DFT results

Calculations on CrBa₃N₃ [P6₃/m] with r²SCAN yield a theoretical density of 5.12 g/cm^3, a decomposition energy ΔEd (compound minus competing phases) of -44 meV atom⁻¹ and a cohesive energy Ec of 4.36 eV per atom.

With r²SCAN, we obtain for Fe₅TcHf₆ [Immm] a net magnetization of 0.00 μB/atom.

With r2SCAN+rVV10, we obtain for massicot (PbO) a computed electronic band gap of 2.43 eV. Measurements on it find a band gap of 2.7 eV (at an unstated temperature).

Calculations on Rb3Te2S [P-62m] with r2SCAN+rVV10 yield a formation enthalpy of -1.03 eV per atom.